{"formula": "ordered NiGe₀.₅Si₀.₅", "sg": "Pmc2₁, orthorhombic", "xc": "r²SCAN", "electronic density of states near the Fermi level (within about 0.2 eV) [states/eV per atom]": 0.252}
{"formula": "ordered In₀.₅Ga₀.₅BN₂", "sg": "I4̄2m, tetragonal", "xc": "GGA-PBEsol", "computed energy gap [eV]": 2.0}
{"formula": "Pt2Si", "sg": "I4/mmm", "xc": "HSE", "electronic density of states near the Fermi level (within about 0.2 eV) [states/eV per atom]": 0.205, "average vF [10⁵ m/s]": 12.61}
{"formula": "ordered Sr₀.₅Ca₁.₅HgGe", "sg": "P4̄m2, tetragonal", "xc": "r²SCAN", "volumetric mass density [g cm⁻³]": 5.940, "mean distance to the closest neighbouring atom [Å]": 3.219, "a-axis lattice constant [Å]": 5.324, "lattice constant c [Å]": 7.439, "average distance from Sr to its 8 nearest neighbors [Å]": 3.304, "average distance from Ca to its 8 nearest neighbors [Å]": 3.230}
{"formula": "ordered KSi₀.₅Ge₀.₅H₃", "sg": "Pm, monoclinic", "xc": "SCAN+rVV10", "CBM effective mass [m_0]": 0.70}
{"formula": "AgAl7", "sg": "C2/m", "xc": "AM05", "electronic density of states near the Fermi level (within about 0.2 eV) [states/eV per atom]": 0.379}
{"formula": "Pb₃Mg₃Se₅Te", "sg": "P3m1, trigonal", "xc": "GGA-PBEsol", "mh* (harmonic average over directions) [m_0]": 1.148}
{"formula": "In₂LuAlS₆", "sg": "R3, rhombohedral", "xc": "LDA", "atomic volume [Å³/atom]": 20}
{"formula": "Cd₂HgS₃", "sg": "P6₃mc, hexagonal", "xc": "r²SCAN", "atomic volume [Å³/atom]": 26}
{"formula": "RuRh₄Al₅", "sg": "P4/mmm, tetragonal", "case": "with the lattice vectors of RuCo₄Al₅", "xc": "r2SCAN+rVV10", "electronic density of states near the Fermi level (within about 0.2 eV) [states/eV per atom]": 0.192}
{"formula": "tetragonal SiS₂", "case": "uniaxial [100] strain of +1%", "xc": "GGA-PBEsol", "lowest zone-center optical phonon frequency (negative if imaginary) [cm^-1]": 113.2}
{"formula": "Ba2As", "sg": "I4/mmm", "xc": "GGA-PBEsol", "lattice constant c [Å]": 17.80, "volumetric mass density [g cm⁻³]": 5.425, "mean distance to the closest neighbouring atom [Å]": 3.309, "lab value": "a = 5.13, c = 17.36 Å (diffraction)"}
{"formula": "MgAgInSn", "sg": "P3m1", "xc": "r2SCAN+SOC", "heat of formation [eV per atom]": 0.0}
{"formula": "AgCu₅", "sg": "P4/mmm, tetragonal", "case": "uniaxial [110] strain of -1.5%", "xc": "WC", "electronic density of states near the Fermi level (within about 0.2 eV) [states/eV per atom]": 0.291}
{"formula": "TiNb₂Mn₃", "sg": "P4/mmm, tetragonal", "case": "uniaxial [100] strain of -0.5%", "xc": "GGA-PBEsol", "net magnetization [μ_B/atom]": 0.0}
{"formula": "Lu2OSeF2", "sg": "R-3m", "xc": "SevenNet-l3i5 (machine-learned potential)", "lowest zone-center optical phonon frequency (negative if imaginary) [cm^-1]": 45.73}
{"formula": "TiVS₂Te₂", "sg": "P6̄m2, hexagonal", "case": "with the lattice vectors of TiMoS₂Te₂", "xc": "r2SCAN+rVV10", "remark": "without LO-TO splitting", "highest optical phonon frequency at Γ [cm^-1]": 368}
{"formula": "cubic antiperovskite Sr3GeO", "sg": "Pm-3m", "case": "on the lattice of Sr3SnO", "xc": "BEEF-vdW", "remark": "doubtful", "lowest zone-center optical phonon frequency (negative if imaginary) [cm^-1]": 43.43}
{"formula": "GaSF", "sg": "R3m, rhombohedral", "case": "6 GPa", "xc": "r²SCAN", "computed Eg^dir [eV]": 4.257}
{"formula": "SrZn2GaSi", "sg": "I4mm", "xc": "GGA-PBEsol", "a-axis lattice constant [Å]": 4.225, "lattice constant c [Å]": 10.60, "volumetric mass density [g cm⁻³]": 5.549, "mean distance to the closest neighbouring atom [Å]": 2.645}
{"formula": "MnRuPdAl", "sg": "F4̄3m, cubic", "case": "with the lattice vectors of MnRuNiAl", "xc": "PBEsol+DMFT", "largest persistent d-electron local moment in the paramagnet [Bohr magnetons]": 3.516, "maximum instantaneous local moment of a d shell [Bohr magnetons]": 3.689}
{"formula": "CaScS₂", "sg": "P4/mmm, tetragonal", "xc": "GGA-PBEsol", "remark": "without LO-TO splitting", "highest optical phonon frequency at Γ [cm^-1]": 353}
{"formula": "MoSi2-type AlAu₂", "xc": "GGA-PBEsol", "remark": "without LO-TO splitting", "highest optical phonon frequency at Γ [cm^-1]": 198}
{"formula": "Ti₂Ru₃PtAl₂", "sg": "P4/mmm, tetragonal", "xc": "HSE", "computed energy gap [eV]": 0.0}
{"formula": "monoclinic Cu₂GeS₃", "case": "(001) plane strained biaxially by +1.5%, remaining dimensions unchanged", "xc": "HISS", "computed energy gap [eV]": 2.0, "lab value": "unstrained Cu2GeS3 (Cc): band gap 1.65 eV (powder, 295 K, quantum-efficiency edge)"}
{"formula": "CoAl", "sg": "P4/mmm, tetragonal", "xc": "GGA-PBEsol", "heat of formation [eV per atom]": -0.6, "lab value": "CoAl (CsCl type, Pm-3m): formation enthalpy -26.4 kcal/mol, or -0.572 eV/atom"}
{"formula": "monoclinic ZrMo₂O₈", "sg": "C2/c, monoclinic", "case": "uniaxial [010] strain of -0.8%", "xc": "GGA-PBEsol", "ε(0)": 14}
{"formula": "Ba₂ZnO₂Cl₂", "sg": "C2/m, monoclinic", "xc": "HISS+SOC", "computed energy gap [eV]": 6.3}
{"formula": "Sr₂AuZn", "sg": "R3m, rhombohedral", "xc": "OFR2", "atomic volume [Å³/atom]": 34}
{"formula": "LiN₃", "sg": "C2/m, monoclinic", "xc": "r²SCAN", "computed Eg^dir [eV]": 4.283}
{"formula": "HfV₂PtS₈", "sg": "C2/m, monoclinic", "xc": "GGA-PBEsol", "mean distance d_avg of the 6 nearest atoms from the V site [Å]": 2.364}
{"formula": "Nb₄Mo₃Pt", "sg": "Pmmm, orthorhombic", "xc": "LDA", "atomic volume [Å³/atom]": 16}